Crystal  Symmetry  Functional  Enthalpy of formation [eV/atom]  measured
hexagonal IrSi$_{3}$  No. 186  SCAN  0.10  -
monoclinic Na$_{2}$ZnGe$_{2}$S$_{6}$  No. 9  HSE06  -0.81  -
Heusler Co$_{2}$TiGa  -  PET-OMat (a learned potential that was trained on PBE), at its own relaxed structure and not DFT's  -0.52  formation enthalpy = -217 kJ/mol (give or take 0.027, at 298 K, by direct synthesis calorimetry)
marcasite CrSb$_{2}$  -  AM05  0.09  -